CsSnClI2 (space group Pmmm) | HSE06@PBE | calculated smallest direct gap 2.431 eV
YSc2N3 (yttrium scandium nitride) (space group I4/mmm), +0.8% biaxial strain in the (001) plane | r2SCAN meta-GGA | calculated band gap 0.42 eV
ilmenite-type LiTaO3 (space group R-3) | r2SCAN meta-GGA | calculated band gap 4.92 eV; vs lab value: LiTaO3 (R3c): band gap 4.5 eV (UV absorption edge)
B2CGePb (space group Ima2), at 9 GPa | vdW-DF-cx | density of states within about 0.2 eV of the Fermi level 0.126 states/eV per atom
SSeSnZn, 2D sheet, on the lattice of SnCdSSe | LAK (remark: doubtful) | ionization energy 4.87 eV
MoS2Se2W (space group Pm) | GFN1-xTB (tight binding) (remark: doubtful: it relaxed to a cell whose proportions differ from the given one's by over 8%) | volume 18.0 Å³/atom
Mg3Al2N4 (space group C2/c), -3% uniaxial strain along [001] | DFT (PBE) | lattice constant a 10.03 Å | lattice constant b 7.375 Å | lattice constant c 5.326 Å | density 3.085 g/cm³ | mean distance to the nearest neighbour 1.975 Å | shortest distance from Al to its first shell of neighbours 1.860 Å; vs lab value: unstrained Mg3Al2N4 (hexagonal): density 3.05 g/cm³
tetragonal iron monotelluride | PET-OMat-S (machine-learned potential) (remark: doubtful: it includes the strain energy of another functional's geometry) | formation energy -0.06 eV/atom
rutile tungsten(IV) oxide | DFT (PBE) (remark: doubtful) | density of states within about 0.2 eV of the Fermi level 0.281 states/eV per atom
PbSi4Ge5 (space group I-4m2) | DFT (PBEsol) (remark: doubtful) | density of states within about 0.2 eV of the Fermi level 0.066 states/eV per atom
T2-MgAl2C2 (space group P-3m1), +2.4% biaxial strain in the (0001) plane, other dimensions held | HSE06@PBE | calculated smallest direct gap 3.690 eV
LaNbC2 (space group R-3m) | r2SCAN meta-GGA | density of states at the Fermi level 0.231 states/eV per atom | mean Fermi velocity 4.843 10⁵ m/s